[r2SCAN] ordered W1.5Mo1.5CrN4 (#156), C_N (site 8 of 8), 4.17% C substitution: unit cell dimension a = 2.820 angstrom, cell parameter along the c axis = 22.30 angstrom, average distance from the impurity site to the 6 nearest atoms = 2.079 angstrom, relative change in mean atomic volume = 0.103 %
[PBEsol] NiScC2, (100)-oriented film, thickness: approx. 8 Å: unit cell dimension a = 3.329 angstrom, b-axis lattice constant = 7.191 angstrom, average distance from each atom to its closest neighbor = 1.731 angstrom, thickness d from the bottommost to the topmost atom = 6.696 angstrom
[r2SCAN] ordered ZnSnAs1.5Sb0.5 (#5), Hg_Zn, 1/8 substitution: unit cell dimension a = 13.41 angstrom, b-axis lattice constant = 6.018 angstrom, cell parameter along the c axis = 6.018 angstrom, average distance from the impurity site to the 4 nearest atoms = 2.662 angstrom, relative change in mean atomic volume = 1.572 %
[PBEsol] Ca3V2O8 (C2/m): unit cell dimension a = 9.836 angstrom, b-axis lattice constant = 5.474 angstrom, cell parameter along the c axis = 6.777 angstrom, cell angle beta (conventional cell) = 114.1 deg
[r2SCAN] ZrIr2Zn (Fm-3m): unit cell dimension a = 6.302 angstrom
[r²SCAN+D3(BJ)] ordered Hf0.5Zr0.5SeTe (#164), Sb_Se (next to 3 Hf), 1/16 substitution: unit cell dimension a = 3.872 angstrom, cell parameter along the c axis = 26.02 angstrom, average distance from the impurity site to the 3 nearest atoms = 2.850 angstrom, relative change in mean atomic volume = -0.180 %
[r²SCAN+D3(BJ)] Au4FBr3 (#35), Hg_Au (next to 2 Br), 1/16 substitution: unit cell dimension a = 5.820 angstrom, b-axis lattice constant = 5.982 angstrom, cell parameter along the c axis = 11.41 angstrom, average distance from the impurity site to the 2 nearest atoms = 2.881 angstrom, relative change in mean atomic volume = 1.296 %
[r2SCAN] HgCd2Mg3S6 (#8), Cu_Cd (site 2 of 2), 1/6 substitution: unit cell dimension a = 13.50 angstrom, b-axis lattice constant = 4.104 angstrom, cell parameter along the c axis = 11.26 angstrom, average distance from the impurity site to the 4 nearest atoms = 2.322 angstrom, relative change in mean atomic volume = -1.892 %
[r2SCAN] AgCa2Si3 (#69), Sn_Si (site 2 of 2), 1/12 substitution: unit cell dimension a = 8.383 angstrom, b-axis lattice constant = 8.691 angstrom, cell parameter along the c axis = 14.51 angstrom, average distance from the impurity site to the 3 nearest atoms = 2.557 angstrom, relative change in mean atomic volume = 2.604 %
[PBEsol] BaNiO3 (P63mc), Mo substituting for Ni, 1 in 6: unit cell dimension a = 5.631 angstrom, cell parameter along the c axis = 4.843 angstrom, average distance from the impurity site to the 6 nearest atoms = 1.935 angstrom, relative change in mean atomic volume = 2.661 %
[HSE06] TaSr2NO3 (#63), P_N, 25% P substitution: unit cell dimension a = 12.24 angstrom, b-axis lattice constant = 6.050 angstrom, cell parameter along the c axis = 5.969 angstrom, average distance from the impurity site to the 2 nearest atoms = 2.370 angstrom, relative change in mean atomic volume = 7.160 %
[PBEsol] FeCo3Ga4 (P4/mmm), Sn substituting for Ga (next to 4 Co and 4 Fe), 1 in 16: unit cell dimension a = 2.860 angstrom, cell parameter along the c axis = 11.41 angstrom, average distance from the impurity site to the 8 nearest atoms = 2.537 angstrom, relative change in mean atomic volume = 1.754 %
[PBEsol] α-WNbLiO6: unit cell dimension a = 4.685 angstrom, cell parameter along the c axis = 9.264 angstrom, calculated density = 6.200 g/cm³, average distance from each atom to its closest neighbor = 1.891 angstrom, shortest interatomic distance = 1.763 angstrom; vs experiment: a = 4.682, c = 9.275 Å (diffraction)
[r2SCAN] Al2In4P5Sb (#1), Se_P (site 4 of 5), 1/10 substitution: unit cell dimension a = 4.184 angstrom, b-axis lattice constant = 7.239 angstrom, cell parameter along the c axis = 10.99 angstrom, average distance from the impurity site to the 4 nearest atoms = 2.684 angstrom, relative change in mean atomic volume = 2.003 %
[r2SCAN] Co2FeW (#123), Zn_Fe, 1/8 substitution: unit cell dimension a = 3.557 angstrom, cell parameter along the c axis = 3.599 angstrom, average distance from the impurity site to the 12 nearest atoms = 2.563 angstrom, relative change in mean atomic volume = 0.877 %
[r2SCAN] ordered SrAg2Sb0.5As1.5 (#21), Ge_As (8-fold site), 1/9 substitution: unit cell dimension a = 6.290 angstrom, b-axis lattice constant = 6.324 angstrom, cell parameter along the c axis = 11.63 angstrom, average distance from the impurity site to the 8 nearest atoms = 2.953 angstrom, relative change in mean atomic volume = -0.273 %